formula & symmetry & system & method & remark & result & experiment \\
\hline
In & - & slab cut parallel to the (10-11) plane, thickness ≈ 12 Å & r2SCAN+rVV10 & - & work function φ 3.8 eV & - \\
Ti2WGe6 & C222 & (001) surface, 6.7 Å film & PBEsol & - & mean nearest-neighbour (NN) spacing 2.634 Å; height difference between the highest and lowest nuclei in the film 4.635 Å; shortest nearest-neighbor distance 2.579 Å & - \\
Ni2SeS & P3m1 & S-site P, 1 of 9 replaced & MACE-MPA-0 (machine-learned potential) & - & substitutional energy -0.4 eV & - \\
TaWMo2 & Cmm2 & (010) surface, d_slab = 11.4 Å & PBE & - & work function φ 4.6 eV & - \\
CaFeCoP2 & I-4m2 & - & PET-OMat-S (machine-learned potential) & - & mean atomic volume 14 Å³ per atom & - \\
Zr2TiPdSi4 & Pm & Si-site Ge (next to 2 Pd, 5 Si, 2 Ti and 3 Zr), 12.5% Ge substitution & r2SCAN & - & unit cell dimension a 5.312 Å; unit-cell parameter b 3.743 Å; c 6.628 Å; average distance from the dopant site to its 12 nearest neighbors 2.859 Å; volumetric strain based on volume per atom 0.999 % & - \\
Ni3Sn4 & C2/m & (001) surface, 5.1 Å film & PET-OMat-S (machine-learned potential) & - & surface energy 0.8 J/m^2 & - \\
orthorhombic MgSiO3 perovskite & - & (001) surface, d_slab = 9.5 Å & PBE+D3(BJ) & - & E_vac − E_VBM 6.7 eV & - \\
tetragonal SrC2 & - & neutral missing C atom, 24-atom supercell, C-rich conditions & PBE & - & formation energy 3.3 eV & - \\
Li3Pb & Fm-3m & neutral missing Pb atom, 32 atoms/cell & r2SCAN & - & mean outward displacement of first-shell atoms from the defect site 0.064 Å; greatest distance moved by any host atom 0.213 Å & - \\
Si2GeN4 & P21/m & N-site O (site 2 of 4), 1 of 16 replaced & RPBE & - & total spin magnetic moment of the cell 1 Bohr magnetons; maximum site-projected spin moment 0.409 Bohr magnetons & - \\
TiTaGe2Si2 & C2 & (100) surface, 6.5 Å film & PET-OMAD-S (machine-learned potential) & - & surface energy 1.9 J/m^2 & - \\
B2 LaZn & - & - & PET-MAD-S 1.6 (machine-learned potential) & - & formation energy from the elements -0.3 eV/atom & formation enthalpy -59.99 kJ/mol (powder, 298 K, solution calorimetry in liquid tin) \\
WSSe & R3m & sheet, 3 layers & r2SCAN & doubtful & electron affinity (EA) 3.3 eV & - \\
4H-Ge & P63/mmc & (10-10) surface, 10.4 Å film, hydrogen-capped & PBEsol & - & E_vac − E_VBM 4.3 eV & - \\
As2S2Se & I41md & - & PBEsol+D3 & doubtful: it relaxed to a cell whose proportions differ from the given one's by over 8% & orientationally averaged effective hole mass (harmonic average) 0.561 m_e & - \\
α-CuInSe2 & - & (110) surface, d_slab = 6.1 Å & LDA & - & calculated minimum vertical band gap 0.910 eV & bulk CuInSe2 (chalcopyrite, I-42d): band gap 1.04 eV \\
MgV2O6 & C2/m & (110) surface, d_slab = 13.0 Å & LDA & doubtful: it includes the strain energy of another functional's geometry & surface energy 0.9 J/m^2 & - \\
TaWSi4 & Cmmm & - & revPBE & doubtful: it includes the strain energy of another functional's geometry & formation energy from the elements -0.3 eV/atom & - \\
ScRu & - & slab cut parallel to the (110) plane, ~9 Å thick, outermost Sc replaced by Ti & r2SCAN & - & work function φ 4.4 eV & - \\
NiCuSb2 & P-3m1 & neutral missing Sb atom, 36-site supercell, all Δμ = 0 relative to the elemental phases & PBEsol & - & formation energy 1.8 eV & - \\
W2V2S5Te3 & Cm & - & PBE+D3(BJ) & - & formation energy from the elements -0.7 eV/atom & - \\
Mg2AgAu & Fm-3m & - & EAM (force field) & - & mixing energy relative to MgAg and MgAu in the Pm-3m structure 6.646 meV per atom & - \\
cubic GaN & - & (110) surface, d_slab = 8.0 Å & PBE0@PBE & - & E_vac − E_VBM 7.0 eV & GaN (P63mc): ionisation energy 7.5 eV (p-type; sum of electron affinity and band gap) \\
W2GeSi3 & P2/m & Ge-site Zn, 1 of 4 replaced & rev-vdW-DF2 & - & electronic DOS in a window of about ±0.4 eV centered on the Fermi energy 0.251 states/eV per atom & - \\
Cd2As2O7 & - & slab cut parallel to the (110) plane, ~11 Å thick, outermost O replaced by Se & PBEsol & - & E_vac − E_VBM 6.4 eV & - \\
SrGa2 & P6/mmm & - & r2SCAN & - & electronic DOS in a window of about ±0.4 eV centered on the Fermi energy 0.378 states/eV per atom & - \\
InAlGa2P4 & Cm & (010) surface, d_slab = 7.9 Å & PBE+D3(BJ) & - & E_vac − E_VBM 5.6 eV & - \\
ZrHfTi2O8 & C222 & - & PBE & - & mean atomic volume 13 Å³ per atom & - \\
HfWO4 & Pmn21 & (010) surface, 9.8 Å film & r2SCAN & - & electronic DOS in a window of about ±0.2 eV centered on the Fermi energy 0.321 states/eV per atom & - \\
Pt3Ni4 & C2/m & (100) surface, d_slab = 10.7 Å & PET-OMat-S (machine-learned potential) & - & surface energy 2.5 J/m^2 & - \\
HfZrTiN3 & Fmm2 & - & PET-MAD-S 1.6 (machine-learned potential) & - & mean atomic volume 11 Å³ per atom & - \\